* zinc vanadium oxide (ZnV<sub>2</sub>O<sub>4</sub>) [I4<sub>1</sub>/amd]: DFT (PBEsol) density of states within about 0.4 eV of the Fermi level 0.613 states/eV per atom, largest spin moment on one atom 1.342 μB [experiment: ordered moment = 0.65 μB (for V, 1.8 K, neutron powder diffraction)]
* titanium germanide (Ti<sub>2</sub>Ge) [P4/nmm], Hf atom occupying a Ti lattice site (5-fold site), substituted fraction x = 1/16: r2SCAN meta-GGA density of states within about 0.4 eV of the Fermi level 0.835 states/eV per atom